Calculated properties

compound	space group	system	method	volume per atom [Å3/atom]	measured
Cu2CdGeTe4	No. 31	-	r2SCAN+rVV10	28.2	-
NaSr2Ge3O8(OH)	No. 2	-	r²SCAN	14.3	-
CoPt3O6	No. 65	-	r2SCAN+U	11.2	-
SrPd2Bi2	P21/m	-	r2SCAN+rVV10	25.2	-
GeMoO2	No. 64	-	vdW-DF-cx	13.1	-
WTeSe	No. 12	-	r2SCAN+D4	24.1	-
ErNi2Al3	P6/mmm	-	r²SCAN	15.4	-
NaY18Cu5Si6S42	No. 146	-	r2SCANh	20.2	-
SrTb2O4	Pnma	-	r²SCAN	14.8	volume 14.91 Å³/atom (diffraction)
spinel CdGa2O4	-	-	r²SCAN	11.4	-
YPaRh2	No. 11	-	r²SCAN	21.4	-
OsZn15Sn16Sb32	No. 81	-	PBEsol	31.0	-
LuTa3O9	No. 4	-	r²SCAN	12.1	-
hexagonal GeSb4Te7	-	no spin	r2SCAN+D4	31.9	-
PtS2	P-3m1	-	HSE06	23.5	-
Pb8HfZr4Ti3O24	No. 107	-	r2SCANh	13.8	-